Computed values

Ru3Rh2Ag (P3m1) by HSE06 (remark: doubtful: it includes the strain energy of another functional's geometry) → formation energy 0.20 eV/atom
NaPbH (P21/m) by HSE06 → volume 23.0 Å³/atom
NaInS2 (P-3m1) by PET-MAD-S 1.6 (machine-learned potential) → elastic constant C44 16.83 GPa, Poisson's ratio (Hill average) 0.288, longitudinal speed of sound in a polycrystal 4.609 km/s, transverse speed of sound in a polycrystal 2.514 km/s, elastic Debye temperature 301.7 K
Zr3In (Pmmm) by optB86b-vdW → volume 22.1 Å³/atom [measured: Zr3In (Pm-3m): volume = 22.18 Å³/atom (diffraction)]